formula; symmetry; method; average volume per atom [Å³/atom]; experiment
CsRbMgI₄; I4mm, No. 107; DFT-HSE06; 45.7; -
Fe₃W; Pm3̄m, No. 221; DFT-PBEsol; 11.4; -
L21 NbCo₂Al; -; MACE-MPA-0 (machine-learned potential); 13.0; -
Hf₄ZrC₂N₃; C2/m, No. 12; DFT-r2SCAN; 12.1; -
FeCo₄Ni₄; I4/mmm, No. 139; DFT-r2SCAN; 10.7; -
normal spinel magnesium gallate; -; SG4; 10.4; -
Hf₂Nb₂Zn; I4/mmm, No. 139; DFT-PBEsol; 18.2; -
CoNi; C2/m, No. 12; MACE-MPA-0 (machine-learned potential); 10.9; -
ScAgCuIn; F4̄3m, No. 216; DFT-r2SCAN; 17.7; -
Rb₂AsOF₅; I4mm, No. 107; SevenNet-0 (machine-learned potential); 18.6; -
Cd₃SnTe₄; Pm3̄m, No. 221; DFT-r2SCAN; 29.0; -
GdBiO₄; P2₁/c, No. 14; DFT-r2SCAN; 13.8; -
BaCaCdPBi; Cmc2₁, No. 36; SevenNet-0 (machine-learned potential); 31.2; -
Ti₃Pt₂NiGe₃; P3m1, No. 156; r2SCAN+rVV10; 16.5; -
BaO6Cl2; Fdd2; DFT-r2SCAN; 17.0; -
Au₈CuSn₂; C2/m, No. 12; HSEsol; 18.1; -
AlIn2Sb3; Imm2; DFT-PBEsol; 25.7; -
Pd2Cu5; C2/m; DFT-r2SCAN; 12.6; -
silver metaborate; C2/c, No. 15; HSE06+D3; 12.3; -
zinc germanium phosphide; C2, No. 5; DFT-r2SCAN; 19.9; ZnGeP2 (I-42d): volume = 20.05 Å³/atom (diffraction)
ZnCd₃Hg₄Te₈; Cm, No. 8; DFT-PBEsol; 33.7; -
Ba2Sr8Mg; C2/m; DFT-r2SCAN; 54.1; -
ScZr₃O; Pm3̄m, No. 221; DFT-PBEsol; 18.2; -
silver aluminum selenide; Fdd2, No. 43; DFT-HSE06; 24.8; AgAlSe2 (I-42d): volume = 23.83 Å³/atom (diffraction)